Calculated properties

r2SCAN meta-GGA run on La2GaSi2Ge in P-6m2 finished: computed band gap = 0.0 eV
HSE06 hybrid DFT run on RbVBr3 in P63/mmc (remark: not the ground state) finished: computed band gap = 3.3 eV
DFT (PBEsol) run on NbCo2Pt in Fm-3m finished: computed band gap = 0.0 eV
rSCAN run on rhombohedral VAl in R-3m, No. 166 finished: computed band gap = 0.0 eV
HSE06 hybrid DFT run on rhombohedral InGa4N2As3 in R3m, No. 160, P = 3 GPa finished: computed band gap = 0.0 eV
HSE06 hybrid DFT run on tetragonal In2GeS in I-42d, No. 122 finished: computed band gap = 0.6 eV
r2SCAN meta-GGA run on Y3ScC2S2 in P3m1 finished: computed band gap = 0.3 eV
HSE06 hybrid DFT run on cubic ZrAuCu4 in F-43m, No. 216 finished: computed band gap = 0.0 eV
r2SCAN+rVV10 run on cubic TaNi5 in F-43m, No. 216, -2.4% uniaxial strain parallel to [111] finished: computed band gap = 0.0 eV
SCAN+rVV10 run on orthorhombic S in Cmcm, No. 63, P = 4 GPa finished: computed band gap = 0.8 eV; vs experiment: S (Fddd) at ambient pressure: band gap = 2.6 eV (300 K)
HSE06 hybrid DFT run on Mo2GaC MAX phase finished: computed band gap = 0.0 eV; vs experiment: band gap = 0 eV (a metal, no gap)
DD-r2SCANH run on ZrSSe in P21/m finished: computed band gap = 1.4 eV; vs experiment: ZrSSe (alloy, P-3m1): band gap = 1.32 eV (optical absorption)
r2SCAN meta-GGA run on BeSiSb2 in I-42d finished: computed band gap = 0.6 eV
WC run on tetragonal SrZrO3 finished: computed band gap = 3.7 eV
DFT (PBEsol) run on cubic Hf4PdPt3Ge4 in P-43m, No. 215, cell parameters taken from Ti4PdPt3Ge4 finished: computed band gap = 1.0 eV
r2SCAN+D3(BJ) run on SiCl4 in I-42m, on the lattice of SiBr4 finished: computed band gap = 6.3 eV
HISS run on monoclinic Sc4TiVNi6 in C2/m, No. 12, P = 5 GPa finished: computed band gap = 0.0 eV
WC run on rhombohedral ZnHg3S3Se in R3m, No. 160 finished: computed band gap = 0.0 eV
rVV10 run on GaBrI2 in P-1, at 8 GPa finished: computed band gap = 0.7 eV
DFT (PBEsol) run on orthorhombic BaAlNiGe2 in F222, No. 22 finished: computed band gap = 0.0 eV
HSE06 hybrid DFT run on orthorhombic Sr3PbO4 in Amm2, No. 38, +3% equibiaxial strain in (100) finished: computed band gap = 2.8 eV
HSE06 hybrid DFT run on HfO2 in Pmn21, +2.25% shear strain between [100] and [010] finished: computed band gap = 5.5 eV; vs experiment: unstrained HfO2 (monoclinic, P21/c): band gap = 6.0 eV (approximate)
vdW-DF-cx run on 3R-MoS2, P = 4 GPa finished: computed band gap = 0.5 eV
TM run on trigonal GeSnS3Te in P3m1, No. 156, -1.5% equibiaxial strain in (0001) finished: computed band gap = 0.0 eV